Calculated properties

compound; space group; expt.; theory; average volume per atom [Å³/atom]
FeCo3Ni12; Amm2; -; SevenNet-0 (machine-learned potential); 10.9
Ti5V3C2N2; Cm; -; PET-OMat-S (machine-learned potential); 12.1
L12 Pd3Sn; -; volume = 15.71 Å³/atom (diffraction); r2SCAN; 16.0
MoRh2; Pnma; -; r2SCAN+D3(BJ); 14.0
HfMo3; Immm; -; r2SCAN; 16.8
La3NiCu3; C2/m; -; PET-OMat-S (machine-learned potential); 22.8
Ba2Y4Se3S3; C2/m; -; PBEsol; 24.7
Ir4SiGe; Pmn21; -; PBEsol; 13.7
Cd4S3Se; Cm; -; r2SCAN; 26.3
KLiMgO2; C2/m; -; r2SCAN+D4; 12.8
Sr4Au6AlGa; Fmm2; -; PBEsol; 24.5
BaAlP2O8; P-3m1; -; MACE-MPA-0 (machine-learned potential); 14.2